Relaxed structures from a DFT study of interstitial Pd in AlP (F-43m)

They can include metastable forms and reference structures, such as a clean host or a free molecule. Learned potentials proposed many of the starting structures, and made any amorphous part.

A periodic cell (Al64P64Pd, charge +1, net moment 1 μB), relaxed in r2SCAN with forces of up to 0.12 eV/Å left:
129
Lattice="-10.9567 0 10.9567 0 10.9567 10.9567 -10.9567 10.9567 0" pbc="T T T"
Al -2.744 2.744 0.006
Al -5.438 5.439 0.042
Al -8.226 8.227 0.039
Al -0.054 0.09 0.055
Al -2.739 0.015 2.739
Al -5.472 2.744 2.734
Al -0.006 2.745 2.745
Al -8.215 5.474 2.745
Al -2.738 5.476 2.74
Al -10.95 8.218 2.744
Al -5.475 8.213 2.745
Al -8.215 10.951 2.746
P -4.109 4.109 4.109
P -6.847 6.845 4.106
P -9.583 9.583 4.11
P -12.321 12.32 4.114
Al -5.425 0.09 5.423
Al -0.035 5.444 5.441
Al -2.733 2.745 5.472
Al -8.219 2.752 5.479
Al -10.959 5.482 5.477
Al -5.478 5.482 5.478
Al -13.692 8.218 5.485
Al -8.215 8.211 5.481
Al -2.745 8.213 5.475
Al -10.952 10.948 5.483
Al -5.479 10.951 5.48
Al -8.22 13.684 5.477
P -6.848 4.112 6.847
P -9.588 6.846 6.847
P -4.107 6.845 6.847
P -6.848 9.581 6.847
P -9.586 12.319 6.849
P -12.325 9.583 6.852
P -15.05 12.342 6.86
P -12.33 15.057 6.85
Al -8.218 0.048 8.217
Al -10.956 2.752 8.216
Al -5.479 2.752 8.218
Al -13.691 5.474 8.221
Al -8.217 5.482 8.217
Al -2.744 5.474 8.214
Al -16.399 8.227 8.209
Al -10.955 8.211 8.22
Al -5.481 8.211 8.215
Al -0.038 8.225 8.224
Al -8.218 10.946 8.217
Al -13.69 10.951 8.22
Al -2.746 10.951 8.215
Al -10.957 13.684 8.215
Al -5.478 13.684 8.22
Al -8.217 16.383 8.217
P -9.587 4.111 9.587
P -12.329 6.845 9.588
P -6.848 6.845 9.588
P -15.063 9.588 9.596
P -9.588 9.581 9.587
P -4.111 9.583 9.583
P -17.798 12.324 9.594
P -12.326 12.322 9.587
P -6.85 12.319 9.585
P -9.595 15.049 9.594
P -15.066 15.066 9.59
P -12.329 17.79 9.59
Al -2.744 8.217 10.95
Al -8.216 2.752 10.956
Al -10.957 5.481 10.957
Al -5.476 5.482 10.958
Al -13.691 8.214 10.959
Al -8.22 8.211 10.954
Al -5.483 10.948 10.952
Al -16.426 10.958 10.965
Al -10.955 10.951 10.955
Al -13.695 13.693 10.955
Al -8.215 13.684 10.957
Al -10.959 16.423 10.958
P -12.326 4.109 12.326
P -15.059 6.847 12.333
P -9.588 6.845 12.328
P -17.795 9.588 12.33
P -12.326 9.585 12.325
P -6.852 9.583 12.324
P -20.531 12.342 12.342
P -15.062 12.328 12.33
P -9.588 12.322 12.326
P -4.114 12.32 12.321
P -17.801 15.066 12.325
P -12.329 15.06 12.328
P -6.851 15.056 12.332
P -15.062 17.808 12.329
P -9.591 17.79 12.329
P -12.328 20.538 12.328
Al -8.221 5.474 13.69
Al -10.96 8.214 13.69
Al -5.485 8.217 13.69
Al -13.696 10.953 13.695
Al -8.22 10.952 13.689
Al -16.437 13.693 13.696
Al -10.956 13.693 13.695
Al -13.696 16.432 13.695
P -6.86 12.343 15.049
P -12.331 6.847 15.06
P -15.066 9.586 15.066
P -9.597 9.589 15.061
P -17.804 12.321 15.065
P -12.331 12.328 15.061
P -20.541 15.057 15.061
P -15.064 15.06 15.063
P -9.591 15.066 15.066
P -17.801 17.79 15.061
P -12.33 17.807 15.062
P -15.064 20.538 15.063
Al -8.211 8.225 16.395
Al -10.966 10.958 16.426
Al -13.697 13.693 16.436
Al -16.434 16.424 16.433
P -17.731 20.593 17.723
P -12.331 9.589 17.795
P -15.065 12.322 17.804
P -9.595 12.325 17.796
P -17.797 15.048 17.797
P -12.326 15.066 17.8
P -20.574 17.749 17.773
P -15.063 17.79 17.801
Pd -19.156 19.289 19.191
P -12.342 12.342 20.532
P -15.061 15.056 20.541
P -17.771 17.738 20.579
P -20.624 20.592 20.618

A periodic cell (Al27P27Pd, charge +2, net moment 2 μB), relaxed in r2SCAN:
55
Lattice="-8.2175 0 8.2175 0 8.2175 8.2175 -8.2175 8.2175 0" pbc="T T T"
Al -2.729 2.728 0.043
Al -5.472 2.727 2.778
Al -2.731 5.479 2.773
Al -10.964 8.22 2.77
Al -8.213 10.963 2.774
P -4.097 4.1 4.123
P -6.721 6.871 4.122
P -9.599 9.598 4.126
Pd -8.495 5.755 5.202
Al -5.398 5.465 5.525
Al -2.734 8.206 5.497
Al -8.22 8.323 5.503
Al -10.956 10.967 5.505
Al -5.488 10.963 5.494
Al -8.227 13.694 5.499
P -12.355 9.604 6.844
P -6.868 4.133 6.863
P -4.095 6.862 6.888
P -6.825 9.59 6.901
P -9.589 12.327 6.868
P -9.6 6.86 6.99
Al -5.491 2.744 8.229
Al -8.236 10.963 8.232
Al -10.954 13.691 8.228
Al -5.508 13.701 8.227
Al -8.227 16.425 8.222
Al -8.199 5.469 8.332
Al -5.461 8.208 8.265
Al -11.045 8.289 8.265
P -9.593 4.097 9.632
P -12.338 6.824 9.6
P -6.829 6.856 9.637
P -15.096 9.606 9.58
P -9.581 9.578 9.605
P -4.106 9.591 9.622
P -12.356 12.346 9.583
P -6.842 12.306 9.616
P -9.613 15.084 9.596
Al -13.672 8.292 10.889
Al -11.041 10.919 10.889
Al -8.243 13.702 10.87
Al -8.223 8.204 10.992
Al -13.705 13.687 10.998
P -9.591 6.847 12.35
P -6.849 9.576 12.341
P -9.62 12.197 12.33
P -12.343 15.077 12.344
P -12.335 9.585 12.356
P -15.07 12.325 12.36
Al -8.208 10.887 13.739
Al -11.062 13.693 13.71
Al -13.719 16.427 13.716
P -9.607 9.575 15.097
P -12.331 12.308 15.115
P -15.078 15.063 15.081

A periodic cell (Al64P64Pd, charge +2, net moment 2 μB), relaxed in r2SCAN:
129
Lattice="-10.9567 0 10.9567 0 10.9567 10.9567 -10.9567 10.9567 0" pbc="T T T"
Al -2.729 2.737 0.017
Al -10.942 10.951 0.016
Al -10.958 8.22 2.745
Al -5.454 2.722 2.761
Al -13.684 10.95 2.76
Al -10.946 13.699 2.753
P -4.082 4.092 4.117
P -6.708 6.876 4.103
P -9.592 9.6 4.107
P -12.318 12.33 4.118
Pd -8.486 5.756 5.198
Al -5.391 5.464 5.512
Al -8.216 8.313 5.486
Al -16.424 10.942 5.498
Al -10.957 10.974 5.491
Al -13.677 13.686 5.5
Al -8.209 13.696 5.492
Al -10.943 16.428 5.492
P -12.341 9.598 6.841
P -6.837 4.106 6.862
P -4.076 6.852 6.881
P -6.82 9.584 6.879
P -15.063 12.325 6.858
P -9.58 12.323 6.858
P -12.314 15.06 6.861
P -9.598 6.869 6.985
Al -10.941 2.721 8.248
Al -13.709 5.478 8.229
Al -16.432 8.211 8.225
Al -5.45 8.207 8.25
Al -19.159 10.941 8.236
Al -13.703 10.962 8.231
Al -8.218 10.968 8.23
Al -2.728 10.952 8.231
Al -16.413 13.679 8.244
Al -10.949 13.694 8.227
Al -5.476 13.691 8.224
Al -13.673 16.423 8.239
Al -8.21 16.428 8.222
Al -8.188 5.461 8.308
Al -11.034 8.29 8.275
P -9.583 4.091 9.619
P -12.329 6.83 9.602
P -6.821 6.852 9.622
P -15.061 9.58 9.595
P -9.571 9.586 9.601
P -4.092 9.588 9.61
P -17.797 12.324 9.595
P -12.319 12.321 9.593
P -6.838 12.319 9.6
P -15.059 15.059 9.596
P -9.58 15.063 9.596
P -12.318 17.807 9.593
Al -10.959 16.43 10.943
Al -10.943 5.476 10.982
Al -13.689 8.229 10.966
Al -8.212 8.209 10.983
Al -16.424 10.963 10.955
Al -10.964 10.953 10.965
Al -5.47 10.953 10.974
Al -19.155 13.687 10.98
Al -13.701 13.684 10.956
Al -8.216 13.692 10.95
Al -16.418 16.422 10.981
Al -13.684 19.165 10.974
P -12.319 4.109 12.338
P -15.054 6.83 12.325
P -9.576 6.841 12.345
P -17.817 9.601 12.315
P -12.314 9.578 12.34
P -6.843 9.585 12.336
P -20.538 12.33 12.338
P -15.063 12.322 12.338
P -9.569 12.316 12.328
P -4.093 12.316 12.34
P -6.826 15.046 12.34
P -17.794 15.061 12.343
P -12.342 15.077 12.316
P -15.065 17.805 12.339
P -9.596 17.813 12.318
P -12.32 20.544 12.336
Al -16.381 8.292 13.618
Al -11.034 13.642 13.619
Al -8.229 16.431 13.609
Al -13.675 5.477 13.712
Al -10.943 8.208 13.714
Al -8.213 10.94 13.713
Al -19.165 10.976 13.7
Al -13.69 10.953 13.69
Al -16.429 13.694 13.709
Al -19.163 16.428 13.715
Al -13.714 16.43 13.7
Al -16.437 19.169 13.71
P -12.313 6.841 15.079
P -15.054 9.587 15.084
P -9.578 9.578 15.081
P -17.799 12.324 15.077
P -12.328 12.317 15.087
P -6.827 12.305 15.07
P -9.613 14.93 15.054
P -20.533 15.059 15.08
P -15.061 15.063 15.079
P -17.797 17.799 15.081
P -12.338 17.811 15.064
P -15.067 20.539 15.073
Al -13.674 8.209 16.445
Al -10.944 10.942 16.445
Al -16.427 10.968 16.438
Al -13.706 13.692 16.441
Al -16.434 16.429 16.448
Al -11.046 16.429 16.434
Al -19.165 19.164 16.45
Al -13.714 19.175 16.445
Al -8.196 13.619 16.465
P -12.321 9.586 17.813
P -15.057 12.318 17.819
P -9.587 12.303 17.834
P -12.32 15.045 17.835
P -17.797 15.06 17.817
P -20.535 17.798 17.817
P -15.062 17.799 17.814
P -17.797 20.536 17.817
Al -21.904 19.17 19.176
P -20.542 20.539 20.549
P -12.321 12.316 20.566
P -15.06 15.054 20.556
P -17.801 17.799 20.551
Al -16.431 16.435 21.905
Al -19.168 19.175 21.899

A periodic cell (Al27P27Pd, charge +2, net moment 2 μB), relaxed in r2SCAN with forces of up to 0.26 eV/Å left:
55
Lattice="-8.2175 0 8.2175 0 8.2175 8.2175 -8.2175 8.2175 0" pbc="T T T"
Al -2.756 5.428 2.749
Al -8.239 10.915 2.74
Al -2.755 0.029 2.75
Al -8.152 5.426 2.773
Al -5.478 8.156 2.755
P -4.118 4.061 4.12
P -6.844 6.811 4.142
P -9.578 9.535 4.137
Al -5.482 5.423 5.485
Al -8.214 8.165 5.511
Al -2.754 8.159 5.478
Al -10.979 10.912 5.478
Al -5.488 10.899 5.503
Al -8.252 13.65 5.474
Al -10.956 5.426 5.579
P -6.877 4.074 6.845
P -9.583 6.811 6.882
P -4.135 6.811 6.853
P -12.327 9.529 6.856
P -6.862 9.546 6.868
P -9.594 12.263 6.859
Al -5.563 2.646 8.155
Al -8.237 5.423 8.242
Al -2.772 5.43 8.15
Al -10.972 8.157 8.245
Al -5.499 8.173 8.225
Al -8.226 10.904 8.239
Al -2.748 10.915 8.24
Al -5.479 13.643 8.248
P -9.603 4.061 9.604
P -12.34 6.797 9.602
P -6.871 6.813 9.589
P -15.079 9.529 9.613
P -9.593 9.529 9.589
P -4.131 9.539 9.591
P -12.378 12.187 9.576
P -6.85 12.265 9.598
P -9.493 15.038 9.566
Pd -11.101 13.824 10.821
Al -5.579 5.425 10.951
Al -8.25 8.159 10.968
Al -10.967 10.843 10.974
Al -5.482 10.915 10.977
P -9.61 6.795 12.333
P -12.35 9.531 12.35
P -6.882 9.551 12.315
P -9.606 12.28 12.341
P -15.083 12.263 12.355
P -12.373 15.026 12.441
Al -5.571 8.236 13.743
Al -8.224 10.903 13.715
P -9.621 9.553 15.057
P -12.349 12.264 15.094
P -15.079 14.986 15.073
Al -8.19 8.238 16.361

A periodic cell (Al27P27Pd), relaxed in r2SCAN with forces of up to 0.22 eV/Å left:
55
Lattice="-8.2175 0 8.2175 0 8.2175 8.2175 -8.2175 8.2175 0" pbc="T T T"
Al -0.036 0.051 0.021
Al -2.718 2.73 0.014
Al -2.703 0.057 2.688
Al -0.028 2.732 2.705
P -4.121 4.125 4.095
P -6.86 6.861 4.095
P -9.589 9.608 4.102
Al -5.484 0.025 5.461
Al -2.756 2.747 5.466
Al -5.488 5.492 5.466
Al -0.03 5.487 5.486
Al -8.227 8.223 5.467
Al -5.488 10.947 5.472
P -6.858 4.125 6.834
P -9.598 6.858 6.834
P -4.118 6.862 6.837
P -12.333 9.593 6.839
P -6.865 9.593 6.843
P -9.607 12.326 6.845
Al -5.486 2.749 8.2
Al -8.226 5.491 8.205
Al -2.75 5.49 8.208
Al -10.967 8.22 8.206
Al -5.486 8.225 8.208
Al -8.234 10.958 8.212
Al -5.507 13.705 8.224
P -9.593 4.125 9.578
P -12.339 6.858 9.573
P -6.856 6.859 9.576
P -15.068 9.606 9.58
P -9.599 9.587 9.577
P -4.117 9.604 9.57
P -12.331 12.329 9.572
P -6.867 12.326 9.582
P -9.592 15.081 9.57
Al -10.968 5.491 10.945
Al -5.468 5.495 10.931
Al -13.705 8.223 10.945
Al -8.229 8.219 10.947
Al -10.964 10.959 10.941
Al -5.487 10.963 10.948
Al -8.228 13.707 10.944
P -12.263 15.154 12.238
P -9.6 6.857 12.318
P -12.335 9.596 12.311
P -6.863 9.595 12.309
P -15.115 12.303 12.278
P -9.593 12.329 12.306
Al -10.967 8.226 13.685
Al -8.224 10.965 13.682
Al -10.951 13.71 13.665
Pd -13.676 13.806 13.674
P -9.597 9.602 15.051
P -12.295 12.297 15.101
P -15.14 15.138 15.114

A periodic cell (Al27P27Pd, charge +2, net moment 2 μB), relaxed in HSE06 with forces of up to 0.14 eV/Å left:
55
Lattice="-8.2175 0 8.2175 0 8.2175 8.2175 -8.2175 8.2175 0" pbc="T T T"
Al -2.717 2.717 0.003
Al -5.498 5.497 0.001
Al -5.471 2.74 2.749
Al 0 2.717 2.719
Al -8.218 5.497 2.722
Al -10.938 8.215 2.721
Al -5.497 8.217 2.722
Al -2.748 5.469 2.75
P -4.108 4.105 4.111
P -6.841 6.842 4.107
P -9.592 9.593 4.107
Al -8.216 8.215 5.443
Al -8.216 2.717 5.503
Al -2.746 2.74 5.474
Al -5.469 5.468 5.472
Al -13.716 8.215 5.5
Al -2.719 8.216 5.5
Al -8.217 13.716 5.501
Al -10.85 5.58 5.588
Al -5.58 10.853 5.583
P -6.839 4.105 6.841
P -4.104 6.842 6.843
P -12.33 9.592 6.845
P -9.593 12.328 6.845
P -9.525 6.905 6.913
P -6.903 9.529 6.906
Al -5.5 2.717 8.219
Al -8.218 5.426 8.22
Al -10.995 8.215 8.222
Al -5.438 8.215 8.219
Al -8.217 10.987 8.22
Al -10.937 13.716 8.221
Al -8.217 16.429 8.22
P -6.913 6.907 9.524
P -9.531 9.529 9.534
P -9.597 4.104 9.599
P -12.331 6.841 9.596
P -15.071 9.58 9.583
P -4.105 9.594 9.595
P -12.324 12.319 9.611
P -6.842 12.327 9.595
P -9.583 15.071 9.586
Al -5.587 5.583 10.85
Al -10.854 10.853 10.858
Al -8.219 8.215 10.999
P -9.594 6.841 12.333
P -12.325 9.614 12.33
P -6.843 9.593 12.332
P -15.045 12.32 12.33
Pd -12.33 12.345 12.325
P -9.608 12.319 12.329
P -12.326 15.04 12.329
P -12.326 12.319 15.046
P -9.581 9.579 15.074
P -15.069 15.071 15.072

A periodic cell (Al27P27Pd, charge +1, net moment 1 μB), relaxed in HSE06 with forces of up to 0.18 eV/Å left:
55
Lattice="-8.2175 0 8.2175 0 8.2175 8.2175 -8.2175 8.2175 0" pbc="T T T"
Al -0.036 0.072 0.041
Al -2.697 2.704 0.023
Al -5.476 5.473 0.037
Al -2.677 0.073 2.681
Al -5.465 2.73 2.733
Al -0.011 2.709 2.704
Al -8.197 5.46 2.741
Al -2.734 5.455 2.737
Al -5.463 8.184 2.739
P -4.099 4.09 4.101
P -6.833 6.826 4.104
P -9.559 9.581 4.117
Al -5.467 0.052 5.469
Al -8.204 2.731 5.472
Al -10.903 5.473 5.461
Al -5.464 5.455 5.469
Al -0.032 5.47 5.477
Al -8.199 8.185 5.472
Al -2.734 8.184 5.466
Al -10.948 10.948 5.468
Al -5.467 10.877 5.47
P -6.833 4.092 6.835
P -9.571 6.834 6.85
P -4.1 6.827 6.836
P -12.306 9.575 6.849
P -6.846 9.553 6.849
P -9.578 12.299 6.848
Al -8.202 5.452 8.203
Al -10.939 8.2 8.214
Al -5.469 8.184 8.203
Al -13.687 10.948 8.206
Al -8.207 10.928 8.209
Al -10.954 13.678 8.199
P -9.576 4.101 9.582
P -12.304 6.835 9.582
P -6.851 6.835 9.572
P -15.034 9.578 9.595
P -9.575 9.572 9.576
P -4.114 9.579 9.563
P -12.305 12.299 9.575
P -6.846 12.299 9.58
P -9.575 15.036 9.578
Al -5.459 5.472 10.9
Al -8.212 8.201 10.942
Al -10.944 10.927 10.946
P -12.251 15.096 12.243
P -9.579 6.834 12.305
P -12.306 9.555 12.308
P -6.848 9.577 12.307
P -15.072 12.263 12.297
P -9.575 12.3 12.309
Pd -13.666 13.794 13.701
P -9.591 9.578 15.038
P -12.293 12.252 15.08
P -15.124 15.094 15.122

A periodic cell (Al27P27Pd), relaxed in HSE06:
55
Lattice="-8.2175 0 8.2175 0 8.2175 8.2175 -8.2175 8.2175 0" pbc="T T T"
Al -2.675 2.662 0.041
Al -8.229 8.216 0.02
Al -0.026 2.669 2.692
Al -10.917 8.213 2.708
P -4.097 4.098 4.099
P -6.834 6.837 4.102
P -9.579 9.563 4.109
Al -5.471 0.019 5.467
Al -10.942 5.465 5.48
Al -5.466 5.463 5.471
Al -8.197 8.203 5.477
Al -10.943 10.947 5.471
P -6.84 4.098 6.84
P -9.576 6.845 6.842
P -4.098 6.839 6.838
P -12.311 9.585 6.844
P -6.833 9.587 6.836
P -9.569 12.319 6.836
Al -13.671 5.463 8.22
Al -8.209 5.466 8.207
Al -10.943 8.21 8.21
Al -5.471 8.206 8.202
Al -13.684 10.949 8.211
Al -8.202 10.948 8.204
Al -10.949 13.677 8.204
P -9.572 4.096 9.582
P -12.309 6.845 9.58
P -6.847 6.848 9.57
P -15.043 9.563 9.574
P -9.576 9.587 9.572
P -4.102 9.561 9.588
P -12.316 12.318 9.584
P -6.835 12.318 9.572
P -9.573 15.035 9.58
Al -10.945 5.466 10.948
Al -5.48 5.47 10.931
Al -8.211 8.213 10.941
Al -10.947 10.945 10.947
Al -5.467 10.947 10.945
Al -13.676 8.203 10.956
Al -8.2 13.675 10.955
P -15.133 12.279 12.232
P -9.579 6.848 12.309
P -12.316 9.587 12.319
P -6.847 9.587 12.309
P -9.587 12.319 12.318
P -12.294 15.115 12.278
Al -8.217 5.47 13.675
Al -10.952 8.205 13.68
Al -8.212 10.95 13.685
Al -13.679 10.952 13.688
Pd -13.674 13.582 13.715
P -9.566 9.56 15.048
P -12.223 12.258 15.149
P -15.088 15.116 15.087

A periodic cell (Al27P27Pd, charge +4), relaxed in HSE06 with forces of up to 0.17 eV/Å left:
55
Lattice="-8.2175 0 8.2175 0 8.2175 8.2175 -8.2175 8.2175 0" pbc="T T T"
Al -0.101 0.088 0.034
Al -5.399 5.416 0.128
Al -2.681 0.089 2.614
Al -0.094 2.674 2.618
Al -5.449 2.742 2.749
Al -2.74 5.452 2.746
Al -8.168 5.458 2.768
Al -5.455 8.176 2.764
P -4.095 4.097 4.109
P -6.825 6.83 4.111
P -9.568 9.559 4.142
Al -5.469 0.167 5.448
Al -0.166 5.452 5.426
Al -8.188 2.745 5.487
Al -2.747 2.739 5.452
Al -10.81 5.422 5.539
Al -5.466 5.46 5.468
Al -8.17 8.177 5.482
Al -2.75 8.186 5.477
Al -5.409 10.83 5.533
P -6.824 4.099 6.84
P -4.103 6.822 6.831
P -9.54 6.85 6.87
P -6.844 9.549 6.863
P -12.273 9.56 6.884
P -9.57 12.277 6.874
Al -5.485 2.739 8.191
Al -8.189 5.452 8.197
Al -2.756 5.477 8.186
Al -10.906 8.185 8.247
Al -5.455 8.184 8.188
Al -8.173 10.925 8.236
P -9.598 4.118 9.555
P -12.284 6.848 9.61
P -6.861 6.857 9.555
P -15.013 9.555 9.582
P -9.565 9.584 9.59
P -4.129 9.59 9.554
P -12.284 12.275 9.586
P -6.839 12.292 9.611
P -9.57 14.993 9.581
Al -5.498 5.465 10.775
Al -8.212 8.207 10.942
Al -10.919 10.927 10.981
P -9.598 6.856 12.29
P -12.296 9.552 12.309
P -6.862 9.592 12.291
P -9.544 12.296 12.314
P -15.017 12.179 12.36
P -12.178 15.007 12.354
Pd -14.001 14.016 13.385
P -9.599 9.589 15.018
P -12.319 12.326 15.048
P -15.023 15 15.201
Al -10.943 10.941 16.428

A periodic cell (Al27P27Pd, charge +3, net moment 1 μB), relaxed in HSE06 with forces of up to 0.15 eV/Å left:
55
Lattice="-8.2175 0 8.2175 0 8.2175 8.2175 -8.2175 8.2175 0" pbc="T T T"
Al -8.216 8.217 0.004
Al -2.705 0.054 2.711
Al -2.741 5.452 2.749
Al -5.509 8.177 2.715
Al -5.474 2.758 2.751
P -4.109 4.108 4.111
P -6.859 6.814 4.113
P -9.571 9.62 4.117
Al -8.218 8.213 5.437
Al -5.512 0.054 5.51
Al -2.744 2.757 5.473
Al -5.475 5.452 5.473
Al -2.707 8.175 5.508
Al -10.874 5.639 5.579
Al -5.566 10.795 5.587
P -6.851 4.099 6.84
P -9.581 12.325 6.848
P -4.112 6.816 6.851
P -9.525 6.908 6.917
P -6.909 9.508 6.913
P -12.319 9.617 6.856
Al -10.919 2.723 8.21
Al -5.516 2.723 8.23
Al -8.218 5.427 8.219
Al -11.005 8.214 8.222
Al -5.428 8.216 8.218
Al -8.217 10.975 8.22
Al -10.924 13.728 8.23
P -6.913 6.911 9.522
P -9.526 9.509 9.527
P -9.584 4.1 9.599
P -12.323 6.816 9.589
P -15.061 9.561 9.585
P -4.116 9.618 9.584
P -12.314 12.304 9.648
P -6.854 12.326 9.592
P -9.594 15.095 9.587
Al -5.563 5.641 10.858
Al -10.868 10.795 10.854
Al -16.405 10.939 10.924
Al -8.244 13.73 10.924
Al -8.218 8.215 11.005
P -9.576 6.812 12.328
P -12.325 9.552 12.331
P -6.864 9.621 12.323
P -14.98 12.303 12.345
Pd -12.329 12.34 12.326
P -9.673 12.303 12.315
P -12.326 15.108 12.328
Al -8.248 10.939 13.734
Al -16.408 13.73 13.733
P -12.336 12.302 15.01
P -9.591 9.559 15.073
P -15.059 15.095 15.07
Al -13.729 13.728 16.427

A periodic cell (Al27P27Pd, charge +2), relaxed in HSE06 with forces of up to 0.12 eV/Å left:
55
Lattice="-8.2175 0 8.2175 0 8.2175 8.2175 -8.2175 8.2175 0" pbc="T T T"
Al -8.217 8.217 0.004
Al -2.709 0.152 2.712
Al -5.488 2.776 2.735
Al -2.726 5.433 2.732
Al -5.505 8.072 2.718
P -4.108 4.108 4.111
P -6.897 6.767 4.12
P -9.534 9.671 4.118
Al -8.22 8.214 5.436
Al -5.509 0.15 5.508
Al -2.73 2.774 5.488
Al -5.49 5.432 5.49
Al -10.937 5.72 5.511
Al -2.708 8.07 5.509
Al -5.501 10.71 5.516
P -6.867 4.082 6.861
P -4.118 6.767 6.894
P -9.54 6.909 6.899
P -6.894 9.515 6.896
P -12.319 9.669 6.898
P -9.566 12.342 6.864
Al -8.218 5.445 8.219
Al -11.004 8.214 8.219
Al -5.43 8.216 8.221
Al -8.217 10.962 8.221
Al -13.734 10.96 8.288
Al -10.921 13.703 8.284
P -12.317 6.768 9.547
P -6.898 6.912 9.537
P -9.542 9.515 9.543
P -4.118 9.671 9.542
P -9.568 4.082 9.579
P -15.039 9.525 9.609
P -6.868 12.344 9.575
P -9.612 15.126 9.608
P -12.309 12.305 9.722
Al -5.503 5.719 10.924
Al -10.931 10.711 10.928
Al -16.355 10.958 10.922
Al -8.291 13.706 10.923
Al -8.216 8.215 11.005
P -9.537 6.766 12.321
P -12.323 9.368 12.332
P -6.902 9.672 12.322
P -14.918 12.304 12.349
P -9.735 12.306 12.31
Pd -12.329 12.353 12.327
P -12.33 15.289 12.323
Al -8.297 10.96 13.735
Al -16.36 13.705 13.735
P -12.342 12.305 14.936
P -9.61 9.525 15.049
P -15.042 15.127 15.049
Al -10.917 10.96 16.37
Al -13.731 13.704 16.373

A periodic cell (Al27P27Pd, charge +2, net moment 2 μB), relaxed in DD-RSH-CAM with forces of up to 0.15 eV/Å left:
55
Lattice="-8.2175 0 8.2175 0 8.2175 8.2175 -8.2175 8.2175 0" pbc="T T T"
Al -2.717 2.717 0.003
Al -5.498 5.497 0.001
Al -5.471 2.74 2.749
Al -8.218 5.497 2.722
Al -10.938 8.215 2.722
Al -5.497 8.217 2.723
Al -8.217 10.934 2.719
Al -2.748 5.468 2.75
P -4.108 4.106 4.111
P -6.841 6.842 4.107
P -9.592 9.593 4.107
Al -8.216 8.214 5.442
Al -8.217 2.716 5.503
Al -2.746 2.739 5.474
Al -5.469 5.468 5.472
Al -13.715 8.214 5.5
Al -2.72 8.216 5.5
Al -8.217 13.716 5.501
Al -10.848 5.582 5.589
Al -5.581 10.851 5.584
P -6.839 4.104 6.841
P -4.104 6.841 6.843
P -12.331 9.593 6.845
P -9.593 12.328 6.844
P -9.523 6.907 6.915
P -6.904 9.527 6.908
Al -8.218 5.425 8.22
Al -10.996 8.215 8.222
Al -5.437 8.215 8.219
Al -13.718 10.935 8.22
Al -8.217 10.988 8.22
Al -10.937 13.716 8.221
Al -8.217 16.429 8.22
P -6.915 6.909 9.522
P -9.53 9.527 9.532
P -9.597 4.104 9.599
P -12.331 6.841 9.596
P -15.071 9.58 9.583
P -4.104 9.594 9.595
P -12.324 12.319 9.612
P -6.841 12.328 9.596
P -9.583 15.072 9.586
Al -5.589 5.585 10.848
Al -10.853 10.851 10.856
Al -8.219 8.215 11
P -9.594 6.841 12.333
P -12.325 9.615 12.33
P -6.843 9.594 12.333
P -15.044 12.32 12.33
Pd -12.33 12.345 12.325
P -9.609 12.319 12.328
P -12.326 15.039 12.329
P -12.327 12.319 15.045
P -9.581 9.579 15.074
P -15.069 15.072 15.072

A periodic cell (Al27P27Pd, charge +1, net moment 1 μB), relaxed in DD-RSH-CAM with forces of up to 0.21 eV/Å left:
55
Lattice="-8.2175 0 8.2175 0 8.2175 8.2175 -8.2175 8.2175 0" pbc="T T T"
Al -0.036 0.072 0.041
Al -2.696 2.703 0.023
Al -5.476 5.471 0.038
Al -2.677 0.073 2.681
Al -5.464 2.73 2.733
Al -0.011 2.708 2.704
Al -8.196 5.46 2.741
Al -2.734 5.455 2.736
Al -5.463 8.184 2.739
P -4.099 4.09 4.101
P -6.833 6.826 4.104
P -9.559 9.58 4.118
Al -5.467 0.056 5.468
Al -8.204 2.731 5.473
Al -10.901 5.472 5.461
Al -5.464 5.455 5.469
Al -0.034 5.469 5.477
Al -8.199 8.185 5.472
Al -2.735 8.184 5.466
Al -10.948 10.948 5.467
Al -5.467 10.878 5.47
P -6.833 4.093 6.835
P -9.571 6.834 6.85
P -4.101 6.827 6.836
P -12.305 9.577 6.85
P -6.845 9.554 6.848
P -9.579 12.299 6.848
Al -8.202 5.452 8.203
Al -10.939 8.2 8.214
Al -5.469 8.184 8.203
Al -13.687 10.948 8.206
Al -8.207 10.928 8.209
Al -10.954 13.677 8.199
P -9.576 4.101 9.582
P -12.304 6.835 9.582
P -6.851 6.835 9.571
P -15.034 9.578 9.595
P -9.575 9.572 9.576
P -4.115 9.579 9.563
P -12.305 12.298 9.575
P -6.846 12.299 9.581
P -9.575 15.035 9.578
Al -5.459 5.47 10.898
Al -8.213 8.2 10.941
Al -10.944 10.927 10.946
P -12.253 15.095 12.245
P -9.58 6.835 12.305
P -12.306 9.555 12.309
P -6.849 9.579 12.305
P -15.073 12.263 12.296
P -9.574 12.3 12.308
Pd -13.666 13.796 13.702
P -9.591 9.578 15.038
P -12.292 12.252 15.081
P -15.122 15.093 15.12

A periodic cell (Al27P27Pd), relaxed in DD-RSH-CAM:
55
Lattice="-8.2175 0 8.2175 0 8.2175 8.2175 -8.2175 8.2175 0" pbc="T T T"
Al -2.675 2.662 0.041
Al -8.229 8.216 0.02
Al -0.026 2.669 2.692
Al -10.917 8.213 2.708
P -4.097 4.098 4.099
P -6.834 6.837 4.102
P -9.579 9.563 4.109
Al -5.471 0.019 5.467
Al -10.942 5.465 5.48
Al -5.466 5.463 5.471
Al -8.197 8.203 5.477
Al -10.943 10.947 5.471
P -6.84 4.098 6.84
P -9.576 6.845 6.842
P -4.098 6.839 6.838
P -12.311 9.585 6.844
P -6.833 9.587 6.836
P -9.569 12.319 6.836
Al -13.671 5.463 8.22
Al -8.209 5.466 8.207
Al -10.943 8.21 8.21
Al -5.471 8.206 8.202
Al -13.684 10.949 8.211
Al -8.202 10.948 8.204
Al -10.949 13.677 8.204
P -9.572 4.096 9.582
P -12.309 6.845 9.58
P -6.847 6.848 9.57
P -15.043 9.563 9.574
P -9.576 9.587 9.572
P -4.102 9.561 9.588
P -12.316 12.318 9.584
P -6.835 12.318 9.572
P -9.573 15.035 9.58
Al -10.945 5.466 10.948
Al -5.48 5.47 10.931
Al -8.211 8.213 10.941
Al -10.947 10.945 10.947
Al -5.467 10.947 10.945
Al -13.676 8.203 10.956
Al -8.2 13.675 10.955
P -15.133 12.279 12.232
P -9.579 6.848 12.309
P -12.316 9.587 12.319
P -6.847 9.587 12.309
P -9.587 12.319 12.318
P -12.294 15.115 12.278
Al -8.217 5.47 13.675
Al -10.952 8.205 13.68
Al -8.212 10.95 13.685
Al -13.679 10.952 13.688
Pd -13.674 13.582 13.715
P -9.566 9.56 15.048
P -12.223 12.258 15.149
P -15.088 15.116 15.087
